Relaxed structures from a DFT study of Mn on Ga's site in ZnInGaO4 (R3m)

They can include metastable forms and reference structures, such as a clean host or a free molecule. Learned potentials proposed many of the starting structures, and made any amorphous part.

A periodic cell (Ga8In9MnO36Zn9, charge +4), relaxed in HSE06 with forces of up to 0.11 eV/Å left:
63
Lattice="-4.966 -8.6013 0 4.966 -8.6013 0 -1.6553 -4.7785 8.5883" pbc="T T T"
Zn -4.964 -8.603 0.014
Zn -1.674 -8.576 0.019
Zn 1.625 -2.867 0.021
O 1.631 -6.676 0.156
O 0.036 -15.274 0.616
O 1.694 -12.454 0.579
O -1.615 -12.415 0.599
O -3.315 -9.558 0.56
O 0.009 -9.599 0.6
O 3.313 -9.603 0.619
O -1.712 -6.638 0.613
O -0.073 -3.803 0.615
O -1.761 -14.401 2.408
O 0.19 -11.582 2.449
O 1.658 -8.476 2.404
O 0.119 -5.806 2.399
O -0.005 -17.198 2.522
Ga -0.069 -15.311 2.538
O 1.666 -14.133 2.528
Ga -1.7 -12.487 2.537
O 3.134 -11.591 2.522
O -3.307 -11.492 2.488
Ga -3.306 -9.561 2.511
Ga 0.03 -9.487 2.534
Ga 3.292 -9.482 2.536
O -1.636 -8.592 2.486
Ga -1.573 -6.702 2.542
Ga 0.054 -3.894 2.542
Mn 1.665 -12.434 2.65
Ga 1.657 -6.691 2.866
O -1.698 -18.184 4.433
O -0.004 -15.246 4.439
O -4.994 -12.467 4.442
O -1.607 -12.446 4.433
O 1.641 -12.419 4.428
O -3.3 -9.564 4.44
O 0.042 -9.592 4.43
O -1.634 -6.648 4.444
O -3.305 -15.297 4.679
In 0.014 -17.212 5.469
In -3.311 -11.471 5.487
In -1.654 -8.601 5.487
In 1.665 -14.365 5.559
In -1.63 -14.314 5.633
In -0.028 -11.453 5.586
In 3.337 -11.466 5.556
In 1.646 -8.637 5.631
In -0.018 -5.728 5.69
O -1.6 -16.283 6.617
O 0.035 -13.374 6.599
O -3.297 -13.327 6.632
O -4.964 -10.504 6.561
O -1.683 -10.497 6.563
O 1.669 -10.548 6.597
O -3.319 -7.656 6.565
O -0.039 -7.688 6.634
O -1.698 -4.755 6.617
Zn -1.758 -16.19 8.519
Zn -4.986 -10.581 8.491
Zn -1.783 -10.442 8.509
Zn -3.263 -7.599 8.494
Zn -3.223 -19.08 8.563
Zn 0.012 -13.474 8.566

A periodic cell (Ga8In9MnO36Zn9, charge +4), relaxed in DD-RSH-CAM:
63
Lattice="-4.966 -8.6013 0 4.966 -8.6013 0 -1.6553 -4.7785 8.5883" pbc="T T T"
Zn -1.659 -8.597 0.038
Zn 4.959 -8.6 0.011
O 1.649 -6.689 0.133
O 0.036 -15.264 0.617
O -3.318 -9.602 0.621
O 0.003 -9.601 0.623
O 3.311 -9.61 0.619
O -1.688 -6.652 0.61
O -1.666 -12.392 0.655
O 1.673 -12.436 0.659
O -0.003 -3.791 0.654
O -1.76 -14.418 2.413
O 1.659 -8.465 2.41
O 0.11 -5.816 2.412
O -0.019 -17.178 2.502
Ga -0.075 -15.309 2.535
O 1.662 -14.183 2.541
Ga -1.605 -12.541 2.546
Mn 1.663 -12.445 2.538
O 0.143 -11.574 2.52
O 3.176 -11.571 2.545
O -3.314 -11.48 2.534
Ga 0.03 -9.471 2.528
Ga 3.286 -9.476 2.528
Ga -3.315 -9.436 2.528
O -1.639 -8.571 2.498
Ga -1.577 -6.699 2.529
Ga -0.055 -3.943 2.543
Ga 1.654 -6.691 2.878
O -1.688 -18.172 4.42
O -0.013 -15.257 4.435
O -4.943 -12.441 4.415
O -1.674 -12.433 4.414
O 1.652 -12.428 4.409
O -3.312 -9.603 4.417
O 0.034 -9.573 4.418
O -1.633 -6.651 4.434
O -3.311 -15.283 4.677
In -0.003 -17.207 5.49
In 1.661 -14.346 5.524
In -0.008 -11.463 5.525
In 3.319 -11.467 5.52
In -1.657 -8.603 5.471
In -1.638 -14.331 5.647
In -3.315 -11.468 5.577
In 1.659 -8.63 5.616
In -0.022 -5.721 5.662
O -3.312 -7.661 6.548
O -1.62 -16.281 6.617
O 0.018 -13.372 6.569
O -3.311 -13.344 6.64
O -4.979 -10.504 6.556
O -1.658 -10.495 6.553
O 1.664 -10.533 6.575
O -0.039 -7.681 6.595
O -1.678 -4.755 6.598
Zn -3.213 -19.066 8.549
Zn -4.972 -10.52 8.524
Zn -1.772 -10.44 8.51
Zn -3.303 -7.644 8.52
Zn -0.014 -7.646 8.533
Zn -1.649 -16.255 8.577
Zn 0.006 -13.499 8.552
